Calculations on NaLiSrBr4 (Cm) (under 3 GPa) with PBEsol yield a volume of 26 Å³ per atom. With HSE06, we obtain for CaMg2CdO4 (Cmmm) a volume of 12 Å³ per atom. In experiments on unstrained CeCoGe3 (I4mm), the volume is 18.34 Å³/atom (diffraction). Calculations on CeCoGe3 (I4mm) (+0.5% strain applied along the [100] axis) with r2SCAN+SOC yield a volume of 18 Å³ per atom. Calculations on Rb2LiIrBr6 (P-3m1) (+1.2% biaxial strain in the (11-20) plane) with HSE06 yield a volume of 32 Å³ per atom. Calculations on PtAu5 (Cmmm) (under biaxial strain of -3.6% in the (100) plane) with HSE06 yield a volume of 17 Å³ per atom. Calculations on HfTiNbN3 (I4mm) with PBEsol (remark: doubtful: it relaxed to a cell whose proportions differ from the given one's by over 8%) yield a volume of 11 Å³ per atom. Calculations on ScCu4Ga (F-43m) with PET-OMAD-S (machine-learned potential) yield a volume of 13 Å³ per atom. With MACE-MPA-0 (machine-learned potential), we obtain for ordered In0.6Al0.4As0.6Sb0.4 (R3m) (under biaxial strain of -1.5% in the (10-10) plane) a volume of 29 Å³ per atom. With PET-OMat-S (machine-learned potential), we obtain for Sc3CoIn2 (P4/mmm) (-2.4% biaxial strain in the (110) plane) a volume of 19 Å³ per atom. Calculations on ordered In0.4Ga0.6As0.4Sb0.6 (R3m) (under biaxial strain of +1% in the (10-10) plane) with HSE06 yield a volume of 29 Å³ per atom. Calculations on ordered Cd0.75Hg0.25S0.5Te0.5 (P3m1) (under 6 GPa) with LDA yield a volume of 26 Å³ per atom. With MS2, we obtain for half-Heusler CoNbSb (F-43m) a volume of 17 Å³ per atom. Calculations on LuOsSi3 (I4mm) with MACE-MPA-0 (machine-learned potential) yield a volume of 17 Å³ per atom. As measured, ZrSb2 (Pnnm) has a volume of 24.13 Å³/atom (diffraction). With HSEsol, we obtain for ZrSb2 (I4/mcm) a volume of 23 Å³ per atom. Calculations on CuBTeSe (Cc) with HSE06 yield a volume of 19 Å³ per atom. Calculations on Ba4SrAu2S8 (I4/mmm) with PBEsol yield a volume of 26 Å³ per atom. With HISS, we obtain for CdAl4P4Te (R3m) (+1% uniaxial strain along [11-20]) a volume of 23 Å³ per atom. Calculations on CuIrSnS4 (Imma) with PET-OMat-S (machine-learned potential) yield a volume of 19 Å³ per atom. Calculations on BeMg3S4 (P-43m) with PBEsol yield a volume of 20 Å³ per atom. Calculations on VNi2Si2 (I4/mmm) with PBEsol yield a volume of 12 Å³ per atom. With r2SCAN, we obtain for La2AsSe (Pmmn) a volume of 29 Å³ per atom. With N12, we obtain for In3Al3P2Sb4 (P3m1) a volume of 28 Å³ per atom. With r2SCAN+rVV10, we obtain for Ta4CoSi (I422) (-0.8% strain applied along the [110] axis) a volume of 16 Å³ per atom. With r2SCAN, we obtain for B3AlN4 (Cm) a volume of 7 Å³ per atom.